First-principles data

DFT (PBEsol) predicts that K₅CuSb₂ in R3̄m, No. 166 (ε_biax = +1.2% in the (0001) plane) has a V/N of 35.6 Å^3/atom.
DFT (PBEsol) predicts that L12 Ni₃Mn has a net spin moment of 1.16 Bohr magnetons per atom. In experiments on it, the saturation moment per atom is 1.02 μB (atomically ordered).
DFT (r2SCAN) gives HfNbTi₂O₈ in Cmm2, No. 35 a net spin moment of 0.09 Bohr magnetons per atom.
PET-OMat-S (machine-learned potential) gives PtNiGeSi in Pmn2₁, No. 31 an E_form of -0.44 eV atom⁻¹.
DFT (PBEsol) predicts that ZrSiGe₂ in P4̄m2, No. 115 has a density of 4.504 g/cc, an average nearest-neighbor distance of 2.465 angstrom, a unit-cell parameter a of 3.909 angstrom, a c of 6.381 angstrom and a mean Zr-site bond distance (CN = 4) of 2.654 angstrom.
PET-OMat-S (machine-learned potential) gives indium antimonide (InSb) in P4/mmm, No. 123 an E_form of 0.06 eV atom⁻¹. In the lab, InSb (F-43m) shows a formation enthalpy of -30.5 kJ/mol.
DFT-LDA predicts that tin(II) bromide (SnBr₂) in P3̄m1, No. 164 (in the unit cell of NiBr₂) has a c11 of 113.6 GPa, a c12 of 50.32 GPa, a c13 of 119.3 GPa, a c33 of 194.7 GPa and a c44 of 74.40 GPa.
revPBE predicts that Hg2O in Pn-3m (remark: doubtful) has a near-Fermi-level density of states (DOS, window half-width ≈ 0.2 eV) of 0.231 states/eV per atom.
DFT (PBEsol) predicts that Zn5SSe3Te in Imm2 has a computed Eg of 1.02 eV.
GFN1-xTB (tight binding) gives gamma-copper(I) iodide a conduction-band effective mass of 0.16 mₑ. Experimentally, it has an electron mass of 0.3 m_e (quoted handbook value).
DFT-LDA gives Mg₃Zn₂Cd₃Te₈ in Pm, No. 6 a conduction-band effective mass of 0.10 mₑ.
DFT (PBEsol) predicts that DyFeCo₄ in P6̄m2, No. 187 (ε_biax = +1% in the (0001) plane) has a perpendicular strain ε⊥ along the (0001) normal of -0.835 %.